Simulation summary

trigonal ZnMgSe$_2$ in No. 156, neutral vacancy on the Zn sublattice (site 1 of 3), simulation box of 36 atoms / PBEsol / mean radial shift ⟨Δr⟩ of the defect's first neighbours (negative if inward): -0.087 Å / greatest distance moved by any host atom: 0.289 Å
V2AlC MAX phase in P63/mmc, (11-20) surface, 4.3 Å film / PET-OMat-S (machine-learned potential) / surface energy σ: 2.71 J/m^2
monoclinic ThSe$_3$ in No. 11 / r2SCAN+D3(BJ) / formation energy: -1.58 eV per atom
orthorhombic Ni$_3$Co$_3$Fe$_2$ in No. 47 / PBE (remark: doubtful: it includes the strain energy of another functional's geometry) / formation energy: -0.03 eV per atom
NaCl-type InTe / PW91 (remark: doubtful: it includes the strain energy of another functional's geometry) / formation energy: -0.32 eV per atom; vs observed: InTe (I4/mcm): formation enthalpy -71.2 kJ/mol (298.15 K, direct synthesis in a calorimetric bomb)
(110) orthorhombic MoWSi$_4$ surface in No. 67, 7.8 Å thick layer / r²SCAN (remark: doubtful: it includes the strain energy of another functional's geometry) / surface energy σ: 2.61 J/m^2
orthorhombic AlScGaBN$_4$ in No. 39 / PBE (remark: doubtful: the cell and its end members may not have kept one structure) / formation energy referenced to the Aem2 phases of GaAl$_2$BN$_4$ and GaSc$_2$BN$_4$: 52.18 meV per atom
rhombohedral GaLaO$_3$ in No. 167 / PBE / unit-cell parameter a: 5.599 Å / length of lattice vector c: 13.46 Å; vs observed: a = 5.543, c = 13.437 Å (trigonal)
rhombohedral Sn$_3$SiGe$_4$ in No. 146 / LDA (remark: doubtful: it includes the strain energy of another functional's geometry) / formation energy referenced to the R3 phases of Sn$_3$Ge$_5$ and Sn$_3$Si$_5$: -3.772 meV per atom
orthorhombic NbZrTiN$_3$ in No. 42 / revPBE / density of states N(E) averaged over approximately E$_F$ ± 0.4 eV: 0.455 states/eV per atom
rhombohedral SnSb$_2$Se$_2$Te$_2$ in No. 160, sheet, layer count 2 / r2SCAN+rVV10 (remark: doubtful) / ionization energy: 5.18 eV
trigonal In$_2$SeS in No. 164, sheet, layer count 3 / PBEsol+D3(BJ) / calculated minimum vertical band gap: 0.955 eV
cubic BaSrSbVO$_6$ in No. 216 / PBEsol / formation energy: -2.40 eV per atom
Sr2HfZrO6 in I4/m, (100) surface, 11.5 Å film / LDA / ionization energy: 5.99 eV
Ti3CoPd2Ge3 in Amm2 / r²SCAN / volume: 14.9 Å³ per atom
TiAl2 in Cmmm / PET-MAD-S 1.6 (machine-learned potential) / volume: 15.7 Å³ per atom; vs observed: volume 16.09 Å³/atom (diffraction)